Calculated properties

PBEsol run on MgInAlSe4 (space group I-4), +1.5% biaxial strain in the (110) plane, other dimensions held finished: static k value = 9
PET-OMat-S (machine-learned potential) run on In2AlNSb2 (space group P3m1) finished: c44 = 16.64 GPa, isotropic Poisson ratio (VRH) = 0.358, polycrystalline P-wave velocity = 3.522 km s⁻¹, polycrystalline transverse sound velocity = 1.656 km s⁻¹, θ_D^el = 185.6 K
HSE06 run on tetragonal RhTi2 (space group I4/mmm, #139), (001) in-plane biaxial strain of -1.2% finished: lowest zone-center optical phonon frequency (negative if imaginary) = 180.4 1/cm
HSE06 run on trigonal CdMgSTe (space group P3m1, #156), uniaxial strain ∥ [0001]: +1%, transverse dimensions constant finished: calculated direct band gap = 1.509 eV, ΔE vs. the undeformed cell = 0.715 meV/atom, stress along the uniaxial loading direction (positive for tension) = 0.785 GPa
MS-B86bl run on orthorhombic Al5In (space group Pmmm, #47) finished: mean atomic volume = 18 Å³/atom
r²SCAN run on Zn4SSe2Te (space group P-4m2) finished: c13 = 50.91 GPa, c33 = 85.49 GPa, c44 = 39.74 GPa, isotropic Poisson ratio (VRH) = 0.298, polycrystalline P-wave velocity = 4.462 km s⁻¹, polycrystalline transverse sound velocity = 2.392 km s⁻¹
PBEsol run on kesterite Cu2ZnSnSe4 (space group I-4), -3% uniaxial strain along [001] (remark: without LO-TO splitting) finished: top zone-centre optical mode = 222 1/cm [experiment: unstrained Cu2ZnSnSe4 (I-4): highest zone-centre phonon = 236 cm⁻¹ (powder, Raman)]
PBEsol+U run on Cu3NbSeTe3 (space group R3m) finished: calculated energy band gap = 0.9 eV
SevenNet-0 (machine-learned potential) run on fct iron platinum, same cell size and shape as RuPt (remark: without LO-TO splitting) finished: top zone-centre optical mode = 92 1/cm
r2SCAN+SOC run on orthorhombic AlAuLiCa (space group Cmc2_1, #36) finished: average DOS within approximately ±0.2 eV of the Fermi level = 0.410 states/eV per atom
HSE06+BSE run on tetragonal BeCN2 (space group I-4m2, #119), uniaxial strain ε = +2% along [001] finished: binding energy E_bind of the lowest momentum-direct exciton = 1.171 eV, real part of the complex refractive index at 589 nm with excitonic effects = 2.032
vdW-DF2 run on orthorhombic Zn3Ir3Mg2 (space group Amm2, #38) (remark: doubtful: this method may have relaxed the cell to another structure than the given one) finished: average DOS within approximately ±0.2 eV of the Fermi level = 0.508 states/eV per atom
LAK run on RbTe (space group Pbam) (remark: doubtful: it includes the strain energy of another functional's geometry) finished: formation energy = -1.0 eV atom⁻¹
LDA run on cubic FeBaO3, biaxially strained by +2.4% in the (111) plane, cell otherwise fixed finished: average DOS within approximately ±0.2 eV of the Fermi level = 0.250 states/eV per atom, spin polarization around the Fermi energy = -27.04 %, highest spin moment of any atom = 2.720 μB, ΔE vs. the undeformed cell = 16.86 meV/atom, mean biaxial stress (tension positive) = 9.758 GPa
PET-OMat-S (machine-learned potential) run on orthorhombic GaZn2Y (space group Amm2, #38) finished: arithmetic mean of the Voigt and Reuss shear moduli = 45.40 GPa, Hill Young's modulus E_H = 112.7 GPa, isotropic Poisson ratio (VRH) = 0.241, polycrystalline P-wave velocity = 4.545 km s⁻¹, polycrystalline transverse sound velocity = 2.655 km s⁻¹, θ_D^el = 330.6 K
PET-OMat-S (machine-learned potential) run on tetragonal Pd4V3Ta (space group I4mm, #107) finished: mean atomic volume = 15 Å³/atom